Simulation summary

With PET-OMAD-S (machine-learned potential), we obtain for HfSi (Cmcm) (remark: without LO-TO splitting) a highest-frequency Γ mode without LO–TO splitting of 399 1/cm.

Calculations on LaCu2InO4 (P-3m1) (+1.5% biaxial strain in the (0001) plane) with HISS+SOC (remark: without LO-TO splitting) yield a highest-frequency Γ mode without LO–TO splitting of 731 1/cm.

Calculations on cubic TeZn (at 4 GPa) with r2SCAN (remark: without LO-TO splitting) yield a highest-frequency Γ mode without LO–TO splitting of 198 1/cm. Experimentally, TeZn (zinc blende, F-43m) at ambient pressure has a highest zone-centre phonon of 177 cm⁻¹ (single crystal, 300 K, off-resonance Raman).

Calculations on AgNTi2Zr (P4/mmm) (-1% uniaxial strain along [110]) with HSE06 (remark: without LO-TO splitting) yield a highest-frequency Γ mode without LO–TO splitting of 635 1/cm.

With r2SCAN+D3(BJ), we obtain for BiF6NO2 (Cmmm) (at 1.5 GPa) (remark: without LO-TO splitting) a highest-frequency Γ mode without LO–TO splitting of 2454 1/cm.

With BEEF-vdW, we obtain for α′-Ag3In (-0.5% uniaxial strain along [111]) (remark: doubtful: the k-mesh, or the interpolation on it, may be too coarse; without LO-TO splitting) a highest-frequency Γ mode without LO–TO splitting of 135 1/cm.

Calculations on AlTlSb2 (I-42d) with PET-MAD-S 1.6 (machine-learned potential) (remark: without LO-TO splitting) yield a highest-frequency Γ mode without LO–TO splitting of 307 1/cm.

With r2SCAN, we obtain for CdHgS4Zn2 (Cm) (-1.5% uniaxial strain along [010]) (remark: without LO-TO splitting) a highest-frequency Γ mode without LO–TO splitting of 319 1/cm.